First-principles data

Calculations on the (1 0 0) surface plane of La2Rh2Pd in Immm (4.6 Å thick film) with vdW-DF2 yield a density of states within about 0.2 eV of the Fermi level of 0.609 states/eV per atom.

With rev-vdW-DF2, we obtain for Ba6PtAu2P in R3 a density of states within about 0.4 eV of the Fermi level of 0.739 states/eV per atom.

Calculations on the (0 1 0) surface plane of Ag2GeTe3 in Cc (13.3 Å thick film) with HSEsol+SOC yield an electron affinity of 4.53 eV.

Calculations on TiMnO4 in P21/c with PBEsol yield a largest spin moment on one atom of 2.359 μB.

With HISS, we obtain for the (10-10) surface plane of PtNi3 in R-3m (6.0 Å thick film) a density of states within about 0.2 eV of the Fermi level of 0.274 states/eV per atom, a spin polarisation near the Fermi level of -17.45 % and a largest spin moment on one atom of 1.373 μB.

Calculations on Mn2Sn3O8 in C2/m with PBEsol yield a volume of 12.9 Å³ per atom.

Calculations on a neutral B interstitial in CaIn6Ga in P4/mmm (32-atom cell, from the pure elements) with HSE06 (remark: doubtful: it includes the strain energy of another functional's geometry) yield a formation energy of 1.87 eV.

With rVV10, we obtain for TaWS3Te in Cm a volume of 21.3 Å³ per atom.

Calculations on Al substituting for Sn in ZrSnS2Se2 in Cc (1 in 4) with LDA (remark: doubtful: it includes the strain energy of another functional's geometry) yield a substitution energy of -0.99 eV.

With PBEsol, we obtain for a neutral Se interstitial in Hg2SeTe in R3m (32-atom cell, from the pure elements) a formation energy of 1.04 eV.

With PET-OMAD-S (machine-learned potential), we obtain for a substitutional Ag impurity at the In site (Ag_In) in fluorite-type AuIn2 (substitution level 1/16) a substitution energy of 0.47 eV.

Calculations on a (110) slab of CaYIr (~7 Å thick, outermost Ca replaced by La) with N12-SX yield a calculated band gap of 0.00 eV.

With HSE06, we obtain for Ir substituting for Rh (site 2 of 3) in Ca2RuRh3Si4 in P-4m2 (1 in 12) a density of states within about 0.4 eV of the Fermi level of 0.277 states/eV per atom.

Calculations on a neutral Sb-site vacancy (V_Sb) (8-fold site) in La3ZrSb5 in P63/mcm (periodic cell with 36 atoms) with vdW-DF2 yield a density of states within about 0.4 eV of the Fermi level of 0.385 states/eV per atom.

Calculations on a substitutional Ta impurity at the Ge site (Ta_Ge) in kesterite copper zinc germanium sulfide (substitution level 1/4) with HSE06 yield a calculated widest gap near the Fermi level of 1.026 eV, a calculated gap between filled and empty levels of 0.647 eV, a net spin moment of the cell of 1 μB and a largest spin moment on one atom of 0.665 μB. As measured, undoped Cu2ZnGeS4 (I-4) has a band gap of 2.07 eV (300 K, optical transmission).

With PBEsol, we obtain for the (0 1 0) surface plane of Cr4Ni in Fmmm (5.8 Å thick film) (remark: doubtful) a work function of 4.94 eV.

Calculations on the (001) surface of Ti6TaCo5 in Immm (18.9 Å film) with PET-OMat-S (machine-learned potential) yield a surface energy of 1.82 J/m².

Calculations on the (0001) surface of hcp Co in P63/mmc (6.0 Å film) with PBEsol yield a surface energy of 2.57 J/m². In the lab, Co (β (HCP), P63/mmc) shows a mean surface energy of 2.1 J/m².

Calculations on MgRuFeP2 in I-4m2 with r²SCAN yield a density of states within about 0.4 eV of the Fermi level of 0.504 states/eV per atom.

With HSE06, we obtain for the (100) surface of BaY2NiO5 in Immm (5.6 Å film) (remark: not the ground state) an electron affinity of 1.68 eV.

Calculations on a substitutional vanadium impurity at the Cr site in W3Cr in Fm-3m (substitution level 1/8) with SevenNet-l3i5 (machine-learned potential) yield a substitution energy of -0.60 eV.

Calculations on NbMoAl6 in C2/m with LDA yield a density of states within about 0.2 eV of the Fermi level of 0.378 states/eV per atom, a spin polarisation near the Fermi level of 8.94 % and a largest spin moment on one atom of 0.206 μB.

Calculations on a substitutional Zn impurity at the Ge site (Zn_Ge) (4-fold site) in Ti2IrGe2 in C2/m (substitution level 1/12) with PBEsol yield a density of states within about 0.4 eV of the Fermi level of 0.663 states/eV per atom.

Calculations on Li14Mn2O9 in P-3 with PBEsol yield a volume of 9.2 Å³ per atom.